At the PBE level, GaHfN2F (space group #187) shows a mean atomic volume of 12.5 Å^3/atom.

According to LDA, ordered Ge0.5Si0.5O2 (space group #65) has a computed energy band gap of 3.04 eV.

According to PBE+D3(BJ), CuGaSTe (space group I212121) (-0.8% biaxial strain in the (010) plane) has a strain energy Es of 0.635 meV atom⁻¹ and an average in-plane stress (σxx + σyy)/2 (tensile > 0) of -0.571 GPa.

According to MACE-MPA-0 (machine-learned potential), YZr2Ni3Al3 (space group #44) (-1.2% (001) biaxial strain) has a mean atomic volume of 16.5 Å^3/atom.

According to PBE, TaIrSi2 (space group #31) (-1.5% (001) biaxial strain) has a d_max from Si to its first coordination shell of 2.793 angstrom and an ε⊥ (normal to the (001) plane) of 1.471 %.

At the EAM (force field) level, Cu2Al3 (space group #164) (-0.8% (0001) biaxial strain) shows a strain energy Es of 0.895 meV atom⁻¹ and an average in-plane stress (σxx + σyy)/2 (tensile > 0) of -1.122 GPa.

According to SevenNet-0 (machine-learned potential), MnCoPtNi (space group #47) (+1.5% (001) biaxial strain) has a mean atomic volume of 12.7 Å^3/atom.

At the SevenNet-0 (machine-learned potential) level, Mg10GeBi (space group #5) shows a heat of formation of -0.03 eV/atom.

According to PBE, YCrFe11 (space group #44) has a heat of formation of -0.02 eV/atom.

According to PBE+D3(BJ), AlB3P4 (space group #25) has a mean atomic volume of 16.9 Å^3/atom.

According to r2SCAN, SrPbTi2O6 (space group #123) (remark: doubtful) has a CBM effective mass of 0.67 m_0.

According to PBE, AgCrS2 (space group R3m) has a largest on-site spin moment of 3.214 Bohr magnetons. Measurements on AgCrS2 (R3m) find an ordered moment of 2.66 μB (for Cr, at 1.5 K, by neutron diffraction, on a powder).

According to LDA, K2ZrMoS6 (space group #123) (external pressure of 6 GPa) has a mean atomic volume of 20.9 Å^3/atom.

According to GW (G0W0@LDA), AlAs has a computed lowest direct bandgap of 2.568 eV. As measured, it has a smallest direct gap of 3.13 eV (Γ point).

According to AM05, ordered BaHf0.5Zr0.5O3 (space group #225) has a mean atomic volume of 14.6 Å^3/atom.

At the optB86b-vdW level, ordered Ge1.5Si1.5N4 (space group #9) (+2% (100) biaxial strain) (remark: doubtful) shows a hole effective mass (harmonic mean over directions) of 1.614 m_0.